Au4 Bi1 In1 in R3, -1.5% uniaxial strain along [0001] by DFT (LDA) (remark: without LO-TO splitting) => highest phonon wavenumber at q = 0 (without LO–TO splitting) 220 cm-1
Nb1 P3 Ta2 in P3m1 by DFT-PBEsol => formation energy -0.1 eV atom⁻¹
ordered Ge0.5Si0.5O2 in Cmmm, +2% biaxial strain in the (001) plane, other dimensions held by HSE03 => calculated bandgap energy 4.2 eV
monoclinic ZrO2 in P21/c, -3% biaxial strain in the (001) plane by HSE06@PBE => calculated Eg (direct) 5.965 eV [experimental value: unstrained ZrO2 (monoclinic, P21/c): smallest direct gap 5.3 eV (electron energy loss spectroscopy)]
Mn5Se8 in C2/m by RPBE => density of electronic states g(E) within roughly 0.4 eV on either side of the Fermi level 0.650 states/eV per atom, spin polarization P close to the Fermi level 4.45 %, largest local magnetic moment (spin contribution) 2.730 Bohr magnetons
rock-salt InN by GFN1-xTB (tight binding) => Hill-averaged shear modulus GH 72.35 GPa, isotropic Young's modulus in the Voigt–Reuss–Hill (VRH) scheme 182.0 GPa, elastic tensor component C11 290.4 GPa, elastic tensor component C12 42.49 GPa, elastic tensor component C44 49.67 GPa
Sr3ZrTiO7 in I4mm by rigid-ion Morse (force field) (remark: without LO-TO splitting) => highest phonon wavenumber at q = 0 (without LO–TO splitting) 996 cm-1
Ti in Im-3m by DFT-PBE => density of electronic states g(E) within roughly 0.2 eV on either side of the Fermi level 2.317 states/eV per atom, average Fermi velocity 2.983 10⁵ m/s
CdZnS2 in P3m1, +2.4% biaxial strain in the (0001) plane, other dimensions held by DFT-PBE => elastic strain energy 9.781 meV/atom, average in-plane stress (tensile positive) 2.889 GPa
TiMn2 in P63/mmc, +1.5% uniaxial strain along [1-100] by DFT-PBEsol => unit-cell parameter a 4.718 Å, cell parameter along the c axis 7.690 Å, ρ_calc 7.153 g/cm3, mean NN distance 2.433 Å, smallest first-neighbour distance of titanium 2.729 Å, largest Ti–ligand distance in the first coordination shell 2.891 Å [experimental value: unstrained TiMn2 (MgZn2 type (C14), P63/mmc): a = 4.826, c = 7.924 Å]
Co1 Hf1 Si2 Ti1 in I-4m2 by SCAN => density of electronic states g(E) within roughly 0.2 eV on either side of the Fermi level 0.515 states/eV per atom, spin polarization P close to the Fermi level 52.19 %, largest local magnetic moment (spin contribution) 1.227 Bohr magnetons
W2GeSi3 in Amm2, +2% uniaxial strain along [100] by MACE-MPA-0 (machine-learned potential) => average volume per atom 14 Å³/atom